How well do first-principles methods describe alpha-AlF3?

Band gap. Calculations give 7.87 eV with optB88-vdW, 7.70 eV with PBEsol, 7.30 eV with RPBE, 9.08 eV with r2SCAN, 7.55 eV with rVV10, 11.30 eV with mBJ, 11.92 eV with HISS+SOC, 7.75 eV with LDA, 7.55 eV with PBE, 10.52 eV with HSE06, 13.52 eV with GLLB-SC, 13.74 eV with GW (G0W0 from r2SCAN), 12.49 eV with GW (G0W0 from PBEsol) and 10.71 eV with PBE0. In the lab it is 11.0 eV (approximate value).

Density. Calculations give 3 g/cm³ with PBE, 3.35 g/cm³ with r2SCAN+rVV10, 3.25 g/cm³ with r2SCAN, 3.08 g/cm³ with HSE06 and 3.155 g/cm³ with PBEsol. Experiment gives 3.07 g/cm³ (288 to 298 K), 3.1 g/cm³ (trigonal) and 3.197 g/cm³ (293 K).

Static dielectric constant. Calculations give 4.978 with PBE, 4.767 with r2SCAN+D3(BJ)-ATM, 4.8 with r2SCAN+rVV10, 4.834 with PBEsol and 4.76 with r2SCAN. Measurements give 6.

Formation energy. Calculations give -3.85 eV/atom with the RPA on formation and cohesion (on r2SCAN's orbitals), -3.732 eV/atom with HSE06, -3.892 eV/atom with PET-MAD-S 1.6+D3(BJ) (machine-learned potential), -3.85 eV/atom with vdW-DF, -3.541 eV/atom with PBE, -3.583 eV/atom with PBEsol, -3.882 eV/atom with PET-MAD-S 1.6 (machine-learned potential), -3.835 eV/atom with RPA@r2SCAN, -3.87 eV/atom with r2SCAN, -3.617 eV/atom with vdW-DF-C09, -3.879 eV/atom with r2SCAN+D3(BJ)-ATM, -3.908 eV/atom with r2SCAN+rVV10, -3.793 eV/atom with LDA and -3.521 eV/atom with OFR2. Experiment gives -1504.1 kJ/mol, or -3.8972 eV/atom (formation enthalpy, hexagonal, 298 K).

Lattice constant a. Calculations give 4.874 Å with r2SCAN, 4.992 Å with HSE06, 5.053 Å with PBE and 4.946 Å with PBEsol. In the lab it is 4.93 Å and 4.92 Å (D0_14).

Volume. Calculations give 11.62 Å³/atom with PBE, 10.5 Å³/atom with PET-MAD-S 1.6+D3(BJ) (machine-learned potential), 11.59 Å³/atom with SevenNet-0 (machine-learned potential), 11.55 Å³/atom with SevenNet-l3i5 (machine-learned potential), 11.05 Å³/atom with PBEsol, 10.21 Å³/atom with LDA, 10.56 Å³/atom with OFR2, 11.03 Å³/atom with revTPSS, 11.3 Å³/atom with HSE06, 11.58 Å³/atom with PET-OMat-S (machine-learned potential), 10.74 Å³/atom with r2SCAN, 12.2 Å³/atom with RPBE, 11.54 Å³/atom with vdW-DF and 10.14 Å³/atom with PBEsol+D3(BJ). In the lab it is 10.90 Å³/atom (diffraction) and 10.92 Å³/atom (diffraction).